Within the learned potential PET-MAD, Li2BaO(O2) [P4/mmm] is found to have an energy above the crystal of the most stable alternative structure found, with both relaxed and evaluated by a machine-learned potential of -37 meV per atom. Within r2SCAN meta-GGA, TlAlF4 (thallium tetrafluoroaluminate) [P4/mmm] is found to have an average volume per atom of 14.0 Å^3/atom. As measured, it has a volume of 14.23 Å³/atom (diffraction). Within r²SCAN+U, CoMnF4 [Cmmm] is found to have a mass density of 4.22 g/cm^3 and an energy above the convex hull of competing phases of 2 meV per atom. EuSiF6 [P-31c] was studied in r2SCAN meta-GGA, where its average volume per atom equals 13.7 Å^3/atom. Within r2SCAN meta-GGA, Sr4HgCdPb2 [P4/mmm] is found to have a mass density of 6.71 g/cm^3, an energy above the convex hull of competing phases of 1 meV per atom, a cohesive energy of 2.45 eV/atom and a DOS at EF of 0.034 per eV per atom. Within DFT (PBE), U4As3 [I-43d] is found to have a largest atomic magnetic moment of 2.16 μ_B, a volume magnetization μ0M of 0.80 T, an absolute spin polarisation at the Fermi level of 70 % and an energy of the lowest non-ferromagnetic order relative to the ferromagnetic state of 24 meV per magnetic atom. Within r2SCAN meta-GGA, V4Mn3Cu [Im-3m] is found to have a mass density of 6.73 g/cm^3, an energy above the convex hull of competing phases of 84 meV per atom, a cohesive energy of 4.12 eV/atom and a DOS at EF of 0.62 per eV per atom. Within DFT (PBE), Rb4SnO3 [P-1] is found to have a magnetic moment of 0.00 Bohr magnetons per atom. Sc3In [Pmmn] was studied in r2SCAN meta-GGA, where its magnetic moment equals 0.48 Bohr magnetons per atom. Measurements on Sc3In (P63/mmc) find a saturation moment per atom of 0.0413 μB. PaI3 (protactinium triiodide) [P63/mmc] was studied in r²SCAN+rVV10, where its enthalpy of formation equals -1.04 eV/atom. Ti3V2B4C3 [P-3m1] was studied in DFT (PBE), where its average volume per atom equals 9.0 Å^3/atom. LuHgF3 [Pm-3m] was studied in r2SCAN meta-GGA, where its enthalpy of formation equals -3.30 eV/atom. EuWB4 [Cmmm] was studied in r2SCAN meta-GGA, where its enthalpy of formation equals -0.42 eV/atom. Within HSE06 hybrid DFT, Cs3AgCl4 [C2] is found to have a theoretical minimum direct band gap of 3.64 eV. Within r2SCAN meta-GGA, V2CH2 [P-3m1] is found to have an enthalpy of formation of -0.45 eV/atom. Within r²SCAN+rVV10, PbGeMo2S6 [Pc] is found to have an average volume per atom of 20.9 Å^3/atom. NaTl2AlF6 [Fm-3m] was studied in HSE06 hybrid DFT, where its theoretical band gap equals 5.68 eV. Within r²SCAN+D4, H4P2O2 [P21] is found to have a mass density of 1.73 g/cm^3 and an energy above the convex hull of competing phases of 129 meV per atom. Sc3BN [Cmcm] was studied in r2SCAN meta-GGA, where its mass density equals 3.61 g/cm^3, its cohesive energy equals 5.63 eV/atom and its DOS at EF equals 0.598 per eV per atom. Within r2SCAN meta-GGA, Ba2CoSbO6 [R-3m] is found to have a mass density of 6.64 g/cm^3, a cohesive energy of 5.06 eV/atom and a DOS at EF of 0.172 per eV per atom. NaCl (sodium chloride) [Cmcm] was studied in HSE06 hybrid DFT, where its theoretical minimum direct band gap equals 6.02 eV. As measured, NaCl (NaCl type, Fm-3m) has a band gap of 8.5 eV. Within DFT (PBE), LaMgSnI [P-3m1] is found to have a theoretical band gap of 0.72 eV. Na3Ca2Ru2Si2 [I4/mmm] was studied in r2SCAN meta-GGA, where its average volume per atom equals 26.1 Å^3/atom. Within r2SCAN meta-GGA, Fe2GaSi [Fm-3m] (remark: the magnetic order is undecided) is found to have a largest atomic magnetic moment of 0.84 μ_B, a volume magnetization μ0M of 0.00 T, an absolute spin polarisation at the Fermi level of 0.0 % and an energy of the lowest non-ferromagnetic order relative to the ferromagnetic state of -3.7 meV per magnetic atom. CaCuN [Pmmm] was studied in r2SCAN meta-GGA, where its magnetic moment equals 0.00 Bohr magnetons per atom. Mg2SnSiP4 [Pm] was studied in r²SCANh, where its theoretical minimum direct band gap equals 1.42 eV, its mass density equals 2.91 g/cm^3 and its energy above the convex hull of competing phases equals 53 meV per atom. Ba2CuTcO6 [I4/mmm] was studied in r2SCAN meta-GGA, where its average volume per atom equals 13.2 Å^3/atom. Within DFT (PBE), Sc2TiFe3Si3 [Ima2] is found to have an average volume per atom of 14.1 Å^3/atom. YThPSe3 [P21/m] was studied in HSE06 hybrid DFT, where its theoretical band gap equals 0.00 eV. Within PBEsol+DMFT at 600 K, paramagnetic, Fe2OF4·4H2O [C2/m] (double counting: following, kelvin: 600) is found to have a DMFT gap in the paramagnetic phase of 4.6 eV, a maximum persistent local magnetic moment along one axis in the paramagnetic state (DMFT) of 4.8 μ_B and a largest DMFT instantaneous local moment m_inst along the spin quantisation axis of 4.78 μ_B. Within r²SCAN+rVV10, MnSnO3(OH) [Cc] is found to have a magnetic moment of 0.57 Bohr magnetons per atom. GdPdAs [Pnma] was studied in r2SCAN meta-GGA, where its average volume per atom equals 19.6 Å^3/atom.